ordered TiNbSi₁.₂₅Ge₀.₇₅ (Pm, no. 6) by PET-OMat-S (machine-learned potential) (remark: without LO-TO splitting) -> highest zone-center phonon 388 cm-1
Fe₂SbTe (P6̄m2, no. 187), under uniaxial strain of +1.6% in the [0001] direction by DFT (PBEsol) -> density of states within about 0.2 eV of the Fermi level 0.828 states/eV per atom, mean Fermi velocity 3.316 10⁵ m/s, spin polarisation near the Fermi level -21.84 %, largest spin moment on one atom 1.218 μB, energy relative to the unstrained cell 2.635 meV/atom, uniaxial stress, positive in tension 2.907 GPa
WHfSi₄ (F222, no. 22) by DFT-LDA -> density 9.169 g/cm³, mean distance to the nearest neighbour 2.529 Å, lattice constant a 4.761 Å, lattice constant b 8.402 Å, lattice constant c 8.595 Å, mean distance from the Hf site to its 14 nearest neighbours 2.853 Å
ZnCd₂Se₃ (Imm2, no. 44) by DFT (PBE) -> calculated band gap 0.74 eV [measured: ZnCd2Se3 (alloy, P63mc): band gap 1.99 eV (295 K, photoluminescence)]
BeTe (F-43m) by LDA (VWN) -> calculated band gap 1.93 eV [measured: band gap 2.8 eV (zinc blende, 300 K, indirect, optical reflection)]
Zn₄Mg₃S₂Se₅ (R3m, no. 160), applied [11̄00]–[0001] shear of +1.12% by PBE+D3 -> calculated smallest direct gap 1.389 eV
TiNb₃O₈ (Cmmm, no. 65) by DFT (PBE) -> lattice constant a 6.818 Å, lattice constant b 6.908 Å, lattice constant c 5.947 Å, density 5.390 g/cm³, mean distance to the nearest neighbour 2.011 Å, shortest distance from Ti to its first shell of neighbours 1.964 Å
yttrium orthoniobate (YNbO₄) (P4̄m2, no. 115), P = 15 GPa by DFT (PBEsol) -> hole mass (harmonic mean over directions) 1.280 m_e
VLiCs₂O₄ (Cmc2₁, no. 36), (001) biaxial strain, ε = -1% by SevenNet-l3i5 (machine-learned potential) -> volume 19.7 Å³/atom [measured: unstrained VLiCs2O4 (Cmc21): volume 19.02 Å³/atom (diffraction)]
NbZrPb₂O₆ (Fm3̄m, no. 225), applied [110]–[001] shear of +1.5% by DFT (PBE) -> calculated band gap 0.00 eV
CdH2O2, sheet by DFT (PBE) -> mean in-plane Young's modulus of the sheet 34.18 N/m
Ni₃CoFe₄ (I4/mmm, no. 139), under uniaxial strain of +3% in the [001] direction by DFT (PBEsol) -> calculated band gap 0.00 eV
Mn2FeTe3 (R-3c), at 4 GPa by DFT (PBEsol) -> change in volume -9.011 %
GeSc2Te4 (R-3m) by DFT-LDA -> elastic constant C33 56.87 GPa, elastic constant C44 17.52 GPa
LaTiAl2O6 (I-42m) by DFT (PBEsol) -> largest spin moment on one atom 0.837 μB
Ti₃C₂Ge MAX phase, under uniaxial strain of -2% in the [11̄00] direction by DFT (PBEsol) -> density of states within about 0.4 eV of the Fermi level 0.308 states/eV per atom, energy relative to the unstrained cell 5.725 meV/atom, uniaxial stress, positive in tension -7.010 GPa
W2Mo2S3Te5 (Pm), -3.6% biaxial strain in the (001) plane by rev-vdW-DF2 (remark: doubtful) -> energy relative to the unstrained cell 38.63 meV/atom
VTi₂Zr₂N₅ (R3m, no. 160) by PET-OMat-S (machine-learned potential) -> shear modulus (Hill average) 138.9 GPa, Young's modulus (Hill average) 351.2 GPa, elastic constant C11 414.7 GPa, elastic constant C12 150.6 GPa, elastic constant C13 175.0 GPa, elastic constant C33 407.6 GPa
europium(II) titanate (EuTiO₃) (Pm3̄m, no. 221), P = 9 GPa by DFT (PBEsol) -> volume 11.2 Å³/atom [measured: EuTiO3 (Pm-3m) at ambient pressure: volume 11.91 Å³/atom (diffraction)]
NbCrC₂ (R3̄m, no. 166) by DFT (PBE) -> formation energy -0.22 eV/atom
bismuth sulphide (Bi₂S₃), nanosheet by PBE+D4 -> electron affinity 5.27 eV
macedonite (lead(II) titanate) by hybrid DFT (HSE06) -> calculated band gap 2.70 eV
Mn2NAs (P-6m2) by RPBE (remark: doubtful) -> volume 11.3 Å³/atom
GeP, sheet, +0.75% biaxial strain in its plane by WC -> ionization potential 5.67 eV
γ-Ge₂SiN₄ by DFT (PBEsol) -> volume 9.4 Å³/atom
face-centered cubic elemental ruthenium by PET-OMat-S (machine-learned potential) -> volume 13.8 Å³/atom [measured: Ru (P63/mmc): volume 13.55 Å³/atom (diffraction)]
ordered Sn₀.₅Ge₀.₅N (I4̄2d, no. 122), P = 9 GPa by DFT (r2SCAN) (remark: doubtful: the gap is so narrow that the bands may be crossed or inverted) -> calculated band gap 0.12 eV
sodium nitrite (NaNO₂) (Imm2, no. 44) by DFT (PBEsol) -> longest distance from O to its first shell of neighbours 1.267 Å
Ga₂ScPO₇ (Cm, no. 8) by GW (G₀W₀@PBEsol) -> calculated band gap 6.47 eV
TiHf₂Se₃Te₃, nanosheet, isotropic in-plane strain of +1.5% by DFT (PBEsol) -> work function 4.99 eV
AlIn₆N₇ (C2/m, no. 12) by r2SCAN+rVV10 (remark: doubtful) -> hole mass (harmonic mean over directions) 0.601 m_e
zinc-blende AlAs (F-43m) by DFT (PBEsol) -> shear modulus (Hill average) 39.21 GPa, Young's modulus (Hill average) 99.62 GPa, elastic constant C11 107.7 GPa, elastic constant C12 54.54 GPa, elastic constant C44 50.89 GPa [measured: shear modulus 44 GPa, Young's modulus 116 GPa, C11 120.5 GPa (cubic, 298 K), C12 57.5 GPa (zincblende), C44 59.5 GPa (zinc blende, 300 K)]